Simulation summary

γ-copper(I) bromide in F-43m, +1.6% strain applied along the [110] axis
functional: DFT-LDA
remark: doubtful: the cell may not be fully relaxed
theoretical lowest direct band-gap energy E_dir: 0.416 eV
experimental value: unstrained CuBr (γ, F-43m): band gap = 2.91 eV (298 K, direct)

CaSrTi2O6 in P4/mmm
functional: PW91
remark: doubtful: it includes the strain energy of another functional's geometry
formation energy from the elements: -3.2 eV per atom

Ba2PTaS6 in R-3
functional: PET-OMat-S (machine-learned potential)
formation energy from the elements: -1.1 eV per atom

NaLi2CuZrSe4 in P-42m
functional: rVV10
remark: doubtful: it includes the strain energy of another functional's geometry
formation energy from the elements: -1.0 eV per atom

Na2Ti2Sb2O in I4/mmm, +1.2% biaxial strain in the (001) plane
functional: GGA-PBE
V/N: 21 Å³ per atom
experimental value: unstrained Na2Ti2Sb2O (I4/mmm): volume = 20.40 Å³/atom (diffraction)

BeSbSe3 in R-3
functional: PET-OMAD-S+D3(BJ) (machine-learned potential)
V/N: 21 Å³ per atom

wurtzite CdTe in P63mc
functional: GGA-PBE
volumetric mass density: 5.492 g/cm³
average nearest-neighbour interatomic distance: 2.866 Å
a-axis length: 4.676 Å
unit-cell parameter c: 7.666 Å
mean bond length between the Cd site and its 4 nearest neighbours: 2.867 Å
experimental value: density = 5.9 g/cm³ (wurtzite, 300 K), a = 4.57, c = 7.47 Å (hexagonal)

Bi2Te2S in R-3m
functional: PBE+D3(BJ)
remark: doubtful: the gap is so narrow that the bands may be crossed or inverted
theoretical lowest direct band-gap energy E_dir: 0.101 eV
experimental value: band gap = 0.22 eV (polycrystal, from the Seebeck coefficient against temperature)

ordered Ti0.5Zr0.5N in P4/mmm
functional: r2SCAN meta-GGA
N(E) within ~0.2 eV of EF: 0.413 states/eV per atom
Fermi velocity averaged over the Fermi surface: 7.393 10⁵ m/s

erbium niobate in I-4m2, -2% (001) biaxial strain
functional: GGA-PBEsol
spin polarization near EF: -100 %
maximum atom-resolved spin moment: 2.853 μB
elastic strain energy: 9.327 meV atom⁻¹
mean biaxial stress (tension positive): -5.193 GPa

WVO4 in P2_1/c, FM spin arrangement
functional: GGA-PBE
a-axis length: 5.570 Å
unit cell dimension b: 4.731 Å
unit-cell parameter c: 5.609 Å
volumetric mass density: 7.503 g/cm³
average nearest-neighbour interatomic distance: 1.969 Å
β angle of the conventional unit cell: 116.5 °

In4Al2As5Sb in Cm, +2% (100) biaxial strain
functional: PET-OMAD-S (machine-learned potential)
V/N: 28 Å³ per atom

ordered InAs0.5Sb0.5 in P3m1
functional: GGA-PBEsol
formation energy from the elements: -0.1 eV per atom

Pb2CdSSe2 in Immm
functional: MACE-MPA-0 (machine-learned potential)
V/N: 27 Å³ per atom

ZrSiC2 in P6_3mc, -3% (0001) biaxial strain, out-of-plane dimension fixed
functional: revPBE
theoretical lowest direct band-gap energy E_dir: 0.838 eV

silver
functional: r2SCAN meta-GGA
V/N: 17 Å³ per atom
experimental value: volume = 17.05 Å³/atom (293 K, diffraction)